## ordered AlAs$_{0.5}$Sb$_{0.5}$ (R3m)
PBEsol+D3(BJ) results
calculated band gap: 0.32 eV

## VCo$_{2}$Ge (Fm$\bar{3}$m), under 8 GPa
PBEsol results
mean atomic volume: 11.1 A^3/atom

## Ag$_{2}$BiGaO$_{4}$ (P$\bar{3}$m1)
LDA results
mean atomic volume: 14.3 A^3/atom

## CdCu$_{2}$O$_{3}$ (P3m1)
SevenNet-l3i5 (machine-learned potential) results
remark: without LO-TO splitting
ω$_{max}$(Γ): 448 1/cm

## Mg$_{2}$CdZn$_{3}$O$_{6}$ (P3m1), +2% (11$\bar{2}$0) biaxial strain
PBE results
remark: doubtful
harmonic average of the effective mass of holes over crystal directions: 1.147 m_0

## rubidium aluminate (RbAlO$_{2}$) (Pna2$_{1}$), -2% (001) biaxial strain
PBE results
energy relative to the unstrained structure: 5.052 meV per atom
⟨σ$_{∥}$⟩ (tension positive): -2.587 GPa

## MoSn$_{3}$S$_{8}$ (R$\bar{3}$m), (11$\bar{2}$0) plane strained biaxially by -3.6%, remaining dimensions unchanged
PBE results
average distance from each atom to its closest neighbor: 2.494 Å
shortest center-to-vertex distance in the Mo coordination polyhedron: 2.433 Å
maximum distance from Mo to its first-shell neighbors: 2.442 Å

## ZrNbN$_{2}$ (P4/mmm), -2.4% (110) biaxial strain
PBE results
remark: without LO-TO splitting
ω$_{max}$(Γ): 587 1/cm

## wurtzite indium phosphide, under 1.5 GPa
PBE results
a-axis length: 4.173 Å
cell parameter along the c axis: 6.849 Å
density: 4.689 g/cc
average distance from each atom to its closest neighbor: 2.558 Å
shortest center-to-vertex distance in the In coordination polyhedron: 2.558 Å
maximum distance from In to its first-shell neighbors: 2.566 Å
observed: InP (F-43m) at ambient pressure: density 4.8 g/cm³ (given as specific gravity); InP (P63mc): a = 4.142, c = 6.801 Å (nanostructure, X-ray diffraction)

## In2Ga3P5 (I-4m2)
PBEsol results
harmonic average of the effective mass of holes over crystal directions: 0.163 m_0

## Ru$_{2}$CoNiSi$_{8}$ (Cm), ε_[001] = -2%, uniaxial
PBEsol results
density of states N(E) averaged over approximately E$_{F}$ ± 0.4 eV: 0.301 states/eV per atom
energy relative to the unstrained structure: 3.185 meV per atom
uniaxial tensile stress (negative in compression): -3.742 GPa

## In$_{3}$Ga$_{2}$N$_{4}$As (R3m)
LDA results
mean atomic volume: 15.8 A^3/atom

## BiSbS$_{3}$, freestanding sheet
SevenNet-l3i5 (machine-learned potential) results
formation energy: -0.29 eV atom⁻¹

## ZnMnO$_{2}$ (P4mm)
LDA results
magnetic moment: 0.99 Bohr magnetons per atom

## ordered GeSe$_{0.375}$Te$_{0.625}$ (Cm)
PET-OMAD-S (machine-learned potential) results
remark: without LO-TO splitting
ω$_{max}$(Γ): 188 1/cm

## tetragonal rutile tin dioxide
PBEsol results
remark: without LO-TO splitting
ω$_{max}$(Γ): 733 1/cm
observed: highest zone-centre phonon 781 cm⁻¹ (Raman)

## YSeH (P$\bar{6}$m2), +2.4% [11$\bar{2}$0] uniaxial strain, lateral dimensions fixed
PET-OMAD-S+D3(BJ) (machine-learned potential) results
remark: without LO-TO splitting
ω$_{max}$(Γ): 1116 1/cm

## HfZr$_{3}$Si$_{2}$Ge$_{2}$ (Pm)
PBE results
formation energy: -0.83 eV atom⁻¹

## ScNbSn4 (I422)
MACE-MPA-0 (machine-learned potential) results
mean atomic volume: 23.7 A^3/atom

## MgRe4O8 (R-3m)
SevenNet-l3i5 (machine-learned potential) results
remark: doubtful: it relaxed to a cell whose proportions differ from the given one's by over 8%; without LO-TO splitting
ω$_{max}$(Γ): 777 1/cm

## PZT 50/50 (Pb$_{2}$ZrTiO$_{6}$) (Pmm2)
PBEsol results
lowest optical phonon frequency at Γ (imaginary shown as negative): 16.09 1/cm

## TiNbO$_{4}$ (R$\bar{3}$m)
PBE results
magnetic moment: 0.17 Bohr magnetons per atom

## rock-salt lead telluride (Fm$\bar{3}$m), ε_[001] = -1.2%, uniaxial
CHGNet 0.3.0 (machine-learned potential) results
remark: without LO-TO splitting
ω$_{max}$(Γ): 30 1/cm
observed: unstrained PbTe (rocksalt, Fm-3m): highest zone-centre phonon 31.46 cm⁻¹ (296 K, inelastic neutron scattering)

## layered hexagonal AlN (P63/mmc), -2.4% uniaxial strain along [0001]
PBE results
lowest optical phonon frequency at Γ (imaginary shown as negative): 335.2 1/cm
mean clamped-ion dielectric constant: 4.631
long-wavelength refractive index n$_{∞}$ averaged over polarisation directions: 2.152
refractive index difference n$_{e}$ − n$_{o}$: 0.079
observed: unstrained AlN (P63mc): electronic permittivity 4.6, refractive index 2.1 (infrared)